| crystal | space group | case | measured | method | remark | atomic volume [Å3/atom] |
|---|---|---|---|---|---|---|
| Nb<sub>3</sub>W<sub>3</sub>Mo<sub>3</sub>MnFe<sub>2</sub> | Imm2 | - | - | HSE06 | doubtful | 15.6 |
| CSi<sub>7</sub> | Cm | - | - | r2SCAN | - | 17.3 |
| Ta<sub>2</sub>Nb<sub>2</sub>NiPd | P4mm | - | - | r2SCAN | - | 16.2 |
| Ca<sub>2</sub>Pt<sub>5</sub>AuAl<sub>4</sub> | Cmmm | -0.75% [001] uniaxial strain | - | WC | - | 17.9 |
| hcp titanium | - | - | volume 17.66 Å³/atom (diffraction) | PET-OMat-S (machine-learned potential) | - | 17.3 |
| Fr<sub>2</sub>ZnF<sub>5</sub> | P4/mmm | +1% [110] uniaxial strain | - | r2SCAN | - | 22.8 |
| ordered Cd<sub>0.25</sub>Mg<sub>0.75</sub>S<sub>0.5</sub>Te<sub>0.5</sub> | Pm | under biaxial strain of +0.75% in the (001) plane | - | PET-MAD-S 1.6 (machine-learned potential) | - | 28.6 |
| 2H-NbS2 | P63/mmc | - | - | r²SCAN+rVV10 | - | 19.5 |
| CuSiSO<sub>2</sub> | Pmc2<sub>1</sub> | 4 GPa | - | r²SCAN+D3(BJ) | - | 12.9 |
| Rb<sub>2</sub>CaCl<sub>2</sub>I<sub>2</sub> | I4/mmm | - | - | PBEsol | - | 37.1 |
| BaAu | P6<sub>3</sub>/mmc | - | BaAu (Pnma): volume 32.83 Å³/atom (diffraction) | PBEsol | - | 39.2 |
| VW | Fd-3m | - | - | PET-OMat-S (machine-learned potential) | - | 14.8 |
| AuCu<sub>5</sub> | P-62m | - | - | MS-B86bl | - | 12.5 |
| ZrVNbN<sub>3</sub> | P3m1 | - | - | r2SCAN | - | 10.5 |
| CdZn<sub>2</sub>Te<sub>3</sub> | Cmc2<sub>1</sub> | - | - | r²SCAN+rVV10 | - | 30.2 |
| IrAl<sub>5</sub> | Pmmm | - | - | PBEsol | - | 14.9 |